Calculated properties

Boltzmann equation in r2SCAN, with Ba's mass set to 88.9 run on monoclinic Ba2YAlO5 in P2_1/c, temperature: 300, mass of: Ba, mass: 88.9 finished: relative coherence contribution to the lattice thermal conductivity at 300 K (BTE, r2SCAN, one element's mass changed) = 25.41 %, 4-phonon to total scattering rate ratio τ_4ph⁻¹/τ_tot⁻¹ for heat-carrying modes with one element's mass rescaled (phonon BTE, r2SCAN, 300 K) = 12.3 %, Λ_50 at 300 K (phonon BTE, r2SCAN, mass of one element changed) = 19.2 nm, r2SCAN phonon thermal conductivity in the a direction at 300 K from Boltzmann transport theory with one element's mass artificially altered = 1.89 W/m·K, b-axis lattice thermal conductivity at 300 K (BTE, r2SCAN) with the atomic mass of one element changed = 2.22 W/m·K, lattice thermal conductivity along the c axis at 300 K (BTE, r2SCAN, one element's mass modified) = 1.86 W/m·K
r²SCAN run on monoclinic KBiP2S6 in P2_1 finished: G = 9 GPa, E = 23 GPa
r2SCAN+U run on KSrIrWO6 in F-43m finished: crystallographic density D_x = 8.11 g/cm³, energy above the convex hull of competing phases = 72 meV/atom
r²SCAN run on cubic IrAs3 in Im-3 finished: formation energy from the elements = -0.5 eV/atom
r²SCAN run on trigonal MgWSiO6 in P312 finished: atomic volume = 9 Å3/atom
r2SCAN, Reuss's bound at 300 K run on orthorhombic YThB5 in Pnma finished: Reuss bulk modulus K_R at 300 K (r2SCAN) = 134.4 GPa
r2SCANh run on rhombohedral Na2InSbS4 in R-3m finished: atomic volume = 22 Å3/atom
r2SCAN+rVV10 run on monoclinic K2ZrSb2Se6 in C2/m finished: atomic volume = 30 Å3/atom
r²SCAN run on tetragonal Li2Zr3Pt2AuIn3(103) in I-4m2 finished: surface energy γ = 1.5 J/m2
PBEsol, at 300 K with vibrations run on post-perovskite CaPtO3 finished: PBEsol volume at 300 K including vibrational effects = 11.41 Å3/atom; vs observed: volume = 11.40 Å³/atom (diffraction)
HSE run on hexagonal KNbTe2 in P6_3/mmc finished: computed smallest direct gap = 1.07 eV
the Boltzmann equation for a metal (on r2SCAN's electron-phonon coupling, with PBEsol's spin-orbit correction) run on tetragonal HfPd8 in I4/mmm finished: r2SCAN electron mean free path at 300 K, including any spin-orbit correction = 14.4 nm, resistivity due to phonon scattering at 300 K, calculated with the r2SCAN functional and any correction for spin-orbit interaction = 9.71 uOhm cm, r2SCAN square-wire resistivity ρ (w = 8 nm, T = 300 K, any SOC correction included) = 22.2 uOhm cm, Drude momentum relaxation time of electrons at 300 K in r2SCAN, with any spin-orbit coupling correction included = 21.0 fs, resistivity anisotropy ρ_max/ρ_min = 1.08, electrical resistivity due to phonon scattering at 300 K along the least resistive direction = 9.48 uOhm cm
HSE run on monoclinic ZnSnO2 in P2_1/c finished: formation energy from the elements = -1.4 eV/atom
r2SCANh run on triclinic MgCdZn2Si3As6S in P1 finished: atomic volume = 22 Å3/atom
r2SCAN with the gap of HSE06, with independent particles run on monoclinic Pt4SeS3 in P2 finished: extinction coefficient κ of the film at a wavelength of 193 nm = 1.92, Re(ñ) of the film at 193 nm = 2.23
r²SCAN run on monoclinic Sc5O6 in C2/m finished: total magnetic moment per atom = 0.0 μB/atom
strained cells' stresses (r2SCAN) run on RbBaYWO6 in P4/nmm finished: P-wave modulus (AMSET input) = 252 GPa
a photodiode's simulation (drift-diffusion, with HSE06's gap and carriers and r2SCAN+rVV10's spectrum) run on hexagonal Bi2SnS4 in P6_3mc, wavelength: 940, thickness: 800, diameter: 10, bias: 2.8, gap: HSE06, bands: hse06 finished: PD bandwidth = 11.13 GHz, QE (λ = 940 nm) = 98 %, bandwidth-efficiency product (BEP) = 10.95 GHz, saturation photocurrent per unit area = 13613.6 A/cm²
r2SCAN+rVV10 run on ZnB4N4 in P-3m1 finished: bulk modulus = 128 GPa
GGA-PBEsol run on TiCrTc2 in Fm-3m finished: total magnetic moment per atom = 0.0 μB/atom
HSE06, on the structure from r2SCAN, of the electrons alone, at long wavelengths run on triclinic Gd8W7Mo5O48 in P1 finished: refractive index (RI) = 1.596, optical birefringence = 0.002
r2SCAN+U run on TiV2O6 in P42/m finished: computed electronic band gap = 0.9 eV
GGA-PBEsol run on tetragonal Os4GeSi3 in P4/mmm finished: crystallographic density D_x = 14.73 g/cm³, energy above the convex hull of competing phases = 62 meV/atom, DOS at the Fermi level = 0.18 per eV per atom
r²SCAN run on CaAl4Ti5N10 in P3m1, (01-13) surface finished: surface energy γ = 1.9 J/m2
HSE run on ZnSe2O5 in C2/c finished: computed electronic band gap = 4.5 eV
HSE run on rhombohedral Ga4Te5 in R32 finished: computed electronic band gap = 1.0 eV
r²SCAN run on stannite-type Cu2ZnGeS4 finished: bulk modulus = 83 GPa
r²SCAN run on rhombohedral NaPb2LaSnSe5 in R3m finished: total magnetic moment per atom = 0.0 μB/atom
HSE run on trigonal Ag2Mg2CdTe4 in P-3m1 finished: computed electronic band gap = 1.1 eV
GGA-PBEsol run on cubic KAu2 in Fd-3m finished: atomic volume = 22 Å3/atom; vs observed: KAu2 (P63/mmc): volume = 22.34 Å³/atom (diffraction)
r²SCAN run on tetragonal MgRhIn in P4_2/mmc finished: G = 50 GPa, E = 128 GPa
HSE run on orthorhombic Hf2ZrN4 in Cmcm finished: formation energy from the elements = -1.7 eV/atom